elpasolite-type K2LiFeF6, F-site Cl, 1 out of 24 by DD-r2SCANH → computed largest Eg near the Fermi energy 8.304 eV, computed energy gap between occupied and unoccupied states 8.304 eV, total magnetic moment per cell 20 μ_B, maximum local spin moment 4.399 μ_B
chalcopyrite CuGaS2, S-site Se, 1 out of 16 by AM05 → computed largest Eg near the Fermi energy 1.033 eV, computed energy gap between occupied and unoccupied states 1.033 eV; vs experiment: undoped CuGaS2 (I-42d): band gap = 2.35 eV (powder, 295 K, diffuse reflectance)
PbSnSeTe (R-3m, no. 166) by HSE06 → computed largest Eg near the Fermi energy 0.446 eV, computed energy gap between occupied and unoccupied states 0.446 eV
SrS3 (Aea2, no. 41), Sr-site Lu, Lu doping level: 25% by r2SCANh → computed largest Eg near the Fermi energy 0.985 eV, computed energy gap between occupied and unoccupied states 0.985 eV, total magnetic moment per cell 1 μ_B, maximum local spin moment 0.208 μ_B